With EAM (force field), we obtain for Ag1 Au4 Ni1 (P4/mmm) (+1.5% shear strain between [100] and [001]) an energy relative to the unstrained cell of 0.569 meV/atom and a shear stress of 0.760 GPa. With SCAN+rVV10, we obtain for Mo1 W1 (Cmmm) (on the lattice of TaMo) a density of states within about 0.2 eV of the Fermi level of 0.484 states/eV per atom and a mean Fermi velocity of 8.003 10⁵ m/s. With PET-OMAD-S (machine-learned potential), we obtain for oP10-CrB4 an elastic Debye temperature of 1267 K. Calculations on rock salt TiC (-0.75% uniaxial strain along [001]) with GFN1-xTB (tight binding) yield a lowest optical phonon at the zone centre (negative if imaginary) of 372.6 cm⁻¹. Calculations on In1 Mg1 Pt2 (I4/mmm) with r²SCAN yield a lowest optical phonon at the zone centre (negative if imaginary) of 79.56 cm⁻¹. Calculations on fluorite-type CoSi2 (Fm-3m) (+3% biaxial strain in the (110) plane) with HSE06 yield a density of states within about 0.2 eV of the Fermi level of 0.275 states/eV per atom and a mean Fermi velocity of 9.086 10⁵ m/s. Calculations on Mo5 Nb1 Zr2 (C2/m) (on the lattice of Ti2NbMo5) with r2SCAN+SOC yield a density of states within about 0.2 eV of the Fermi level of 0.776 states/eV per atom. Calculations on Ni2 Pb1 Ti1 (Fm-3m) with r²SCAN (remark: without LO-TO splitting) yield a highest zone-center phonon frequency of 191 cm-1. With B3LYP+SOC, we obtain for Cd1 I4 Na2 (I-42m) an elastic constant C33 of 6.87 GPa, an elastic constant C44 of 2.87 GPa, a Poisson's ratio (Hill average) of 0.333, a longitudinal speed of sound in a polycrystal of 1.584 km/s, a transverse speed of sound in a polycrystal of 0.793 km/s and an elastic Debye temperature of 71.01 K. Calculations on F6 Rh1 Sb1 (R-3) with RPA@r2SCAN yield a formation energy of -1.89 eV/atom. With r²SCAN, we obtain for Lu1 O2 (P-1) (remark: without LO-TO splitting) a highest zone-center phonon frequency of 966 cm-1. With r2SCAN+rVV10, we obtain for Ac1 Cu1 F6 (C2/m) (remark: doubtful: it includes the strain energy of another functional's geometry) a formation energy of -3.18 eV/atom. With PBEsol, we obtain for Ca1 Ga1 H5 (F-43m) a volume of 9.2 Å³/atom. Calculations on Ca2 In3 Zn1 (Cm) with SevenNet-0 (machine-learned potential) yield a shear modulus (Hill average) of 9.32 GPa, a Young's modulus (Hill average) of 25.84 GPa, a Poisson's ratio (Hill average) of 0.387, a longitudinal speed of sound in a polycrystal of 3.096 km/s, a transverse speed of sound in a polycrystal of 1.331 km/s and an elastic Debye temperature of 151.5 K. Calculations on Mo3 V1 (Immm) with HSE06 yield a calculated band gap of 0.00 eV. Calculations on Cd1 Hg1 S2 (P-4m2) (at 2 GPa) with PBEsol yield a volume of 24.3 Å³/atom. Calculations on Ge3 Pt4 Si1 (Cm) with SCAN yield a density of states within about 0.2 eV of the Fermi level of 0.341 states/eV per atom. Calculations on α-quartz SiO2 (P3221) (+4.5% shear strain between [1-100] and [0001]) with PBEsol (remark: without LO-TO splitting) yield a highest zone-center phonon frequency of 1149 cm-1. As measured, unstrained SiO2 (P3221) has a highest zone-centre phonon of 1157 cm⁻¹ (1.5 K, infrared reflectivity fit). With PET-OMat-S (machine-learned potential), we obtain for Ru3 Si2 Zr1 (P6/mmm) a lowest optical phonon at the zone centre (negative if imaginary) of -78.16 cm⁻¹. With PBEsol, we obtain for Ir1 Ni1 Sn1 Ti1 (I-4m2) (on the lattice of TiIrRhSn) (remark: doubtful: the average over energy may be far from the value at the Fermi level itself, and can even change the other way) a density of states within about 0.2 eV of the Fermi level of 0.581 states/eV per atom, a mean Fermi velocity of 1.693 10⁵ m/s and a spin polarisation near the Fermi level of 1.53 %. With HSE06, we obtain for Ag2 As1 S3 (Imm2) (-4.5% biaxial strain in the (100) plane, other dimensions held) (remark: doubtful: it relaxed to a cell whose proportions differ from the given one's by over 8%) a calculated band gap of 0.00 eV. Calculations on Ag2 Cu3 Pt1 (P-3m1) (on the lattice of NiCu3Ag2) with r2SCAN+rVV10 yield a density of states within about 0.2 eV of the Fermi level of 0.299 states/eV per atom. Calculations on Ag3 Cr1 Te4 (P-43m) with PBEsol yield a density of states within about 0.2 eV of the Fermi level of 0.448 states/eV per atom, a spin polarisation near the Fermi level of 58.49 %, a shear modulus (Hill average) of 5.59 GPa, a Young's modulus (Hill average) of 15.29 GPa, an elastic constant C11 of 30.19 GPa and an elastic constant C12 of 13.95 GPa. Calculations on thortveitite (Sc2Si2O7) (C2/m) (+3% biaxial strain in the (100) plane) with r2SCAN+D3(BJ)-ATM yield a lowest optical phonon at the zone centre (negative if imaginary) of 140.7 cm⁻¹, a mean electronic relative permittivity of 3.333 and a long-wavelength refractive index (mean over directions) of 1.826. In the lab, unstrained Sc2Si2O7 (thortveitite, C2/m) shows a refractive index of 1.809 (single crystal, at 589 nm, greatest principal value). Calculations on Rb2AuAs (Cmcm) with evGW0@r2SCAN yield a calculated smallest direct gap of 1.897 eV. Calculations on C5 Ta2 Ti2 W1 (P3m1) with WC yield a density of states within about 0.2 eV of the Fermi level of 0.587 states/eV per atom. Calculations on As1 Li2 Rb1 (Fm-3m) with revPBE0 yield a calculated smallest direct gap of 2.674 eV. Calculations on O6 Sr3 Y2 (I4/mmm) (on the lattice of Sr3Sc2O6) with PBEsol yield a lowest optical phonon at the zone centre (negative if imaginary) of -104.9 cm⁻¹, a mean electronic relative permittivity of 4.110, a long-wavelength refractive index (mean over directions) of 2.027 and a birefringence (extraordinary less ordinary index) of 0.019. Calculations on Be1 Cd2 Se1 Te2 (Imm2) with r²SCAN yield a volume of 28.6 Å³/atom. Calculations on Se2 Sn1 Ta1 (P-6m2) with v2-sregTM yield a density of states within about 0.2 eV of the Fermi level of 0.411 states/eV per atom and a mean Fermi velocity of 5.223 10⁵ m/s. Calculations on Mg1 Pd1 Sr1 (P-6m2) with PBEsol yield a density of states within about 0.2 eV of the Fermi level of 0.426 states/eV per atom, a mean Fermi velocity of 6.410 10⁵ m/s, a shear modulus (Hill average) of 13.08 GPa, a Young's modulus (Hill average) of 35.44 GPa, an elastic constant C11 of 67.41 GPa and an elastic constant C12 of 52.11 GPa. With PBEsol, we obtain for B1 In1 Sb2 (P-4m2) a formation energy of 0.40 eV/atom.